Simulation summary

## MoSTe, freestanding sheet
DFT (PBE) results
remark: doubtful
EA: 4.14 eV

## zinc-blende iron mononitride [F-43m], (001) biaxial strain, ε = +0.5%
DFT (PBE) results
frequency of the lowest Γ-point optical mode (negative values denote imaginary frequencies): 627.4 cm⁻¹

## NbSiC2 [P3m1]
PET-MAD-S 1.6 (machine-learned potential) results
heat of formation: -0.09 eV atom⁻¹

## indium oxide (In2O3) [Fdd2]
PET-OMat-S (machine-learned potential) results
bulk modulus B: 122 GPa
expt.: In2O3 (Ia-3): bulk modulus 194 GPa (powder, XRD equation of state)

## Pt4GeSi3 [Cmc21], (001) biaxial strain, ε = -0.5%
TPSS results
theoretical Eg: 0.00 eV

## NbFePb2O6 [P4/mmm], (001) biaxial strain, ε = -0.8%
DFT (r2SCAN) results
D(E) averaged from about 0.2 eV below to about 0.2 eV above EF: 0.131 states/eV per atom
spin polarization P close to the Fermi level: -65.72 %
maximum local spin moment: 4.030 μB
strain energy: 1.943 meV per atom
average in-plane stress (tensile positive): -2.536 GPa
expt.: unstrained PbFe0.5Nb0.5O3 (alloy, rhombohedral perovskite, R3): ordered moment 2.55 μB (polycrystal, for Fe, 4.2 K, neutron diffraction)

## Hf2SrBaO6 [Amm2], (001) biaxial strain, ε = -1%
DFT (LDA) results
directionally averaged hole effective mass (harmonic mean): 1.182 m_0
strain energy: 3.408 meV per atom
average in-plane stress (tensile positive): -3.801 GPa

## cubic niobium nitride
optB88-vdW results
remark: doubtful
D(E) averaged from about 0.2 eV below to about 0.2 eV above EF: 0.467 states/eV per atom

## GaCuSSe [P-6m2]
PBE+D3(BJ) results
D(E) averaged from about 0.2 eV below to about 0.2 eV above EF: 0.416 states/eV per atom

## Be2ScN2Cl [P-6m2]
DFT (PBE) results
unit cell dimension a: 3.002 Å
c-axis lattice parameter: 8.191 Å
D_calc: 3.284 g cm⁻³
average nearest-neighbor distance ⟨dNN⟩: 1.947 Å

## ZrPbSc2O6 [Pmn21]
DFT (r2SCAN) results
theoretical lowest direct bandgap: 3.474 eV

## γ-cesium lead iodide [Pnma]
DFT (LDA) results
remark: doubtful: it includes the strain energy of another functional's geometry
heat of formation: -1.30 eV atom⁻¹
expt.: formation enthalpy -538.9 kJ/mol (solution calorimetry in DMSO)